First-principles data

| compound | symmetry | case | theory | remark | result | measured |
|---|---|---|---|---|---|---|
| Pt2Ni3 | C2/m | Fe substituting for Ni (site 1 of 2), 1 in 18 | MACE-MPA-0 (machine-learned potential) | - | energy of substitution -0.44 eV | - |
| L12 Ni₃Si | - | Si-site Sn (Sn_Si), site fraction 1/8 | PBE | - | lattice parameter a 3.536 Å; average nearest-neighbor distance at the 12-coordinate dopant site 2.585 Å; relative variation of the volume per atom 2.682 % | - |
| WMo3Te8 | Imm2 | neutral Te vacancy (site 2 of 4), 24-atom cell, from the pure elements | optB88-vdW | doubtful: it includes the strain energy of another functional's geometry | defect formation enthalpy ΔH_f 2.91 eV | - |
| SnSi₂Ge₃ | P3m1 | Si-site Ga (Ga_Si) (site 2 of 4), site fraction 1/12 | PBE | - | lattice parameter a 4.076 Å; unit-cell edge length c 20.43 Å; average nearest-neighbor distance at the 4-coordinate dopant site 2.503 Å; relative variation of the volume per atom 0.025 % | - |
| β-GaAlO₃ | - | - | LAK | - | calculated lowest direct band-gap energy E_dir 4.003 eV | GaAlO3 (alloy, R-3c): band gap = 6.45 eV (film, XPS energy-loss onset) |
| Sc₅InN₆ | C2/m | N-site C (C_N) (next to 1 In and 5 Sc), site fraction 1/12 | PET-OMAD-S (machine-learned potential) | - | energy of substitution 3.68 eV | - |
| LiHf₂Rh₄In | R3̄m | - | PBEsol | - | D(E) averaged from about 0.4 eV below to about 0.4 eV above E_F 0.294 states/eV per atom | - |
| 1T-HfS₂ | P3̄m1 | 2D sheet, 5L | PBE+D3(BJ) | - | mean nearest-neighbor separation 2.536 Å; separation of the outermost nuclei along the surface normal 25.91 Å; average spacing between neighboring layers 5.749 Å | - |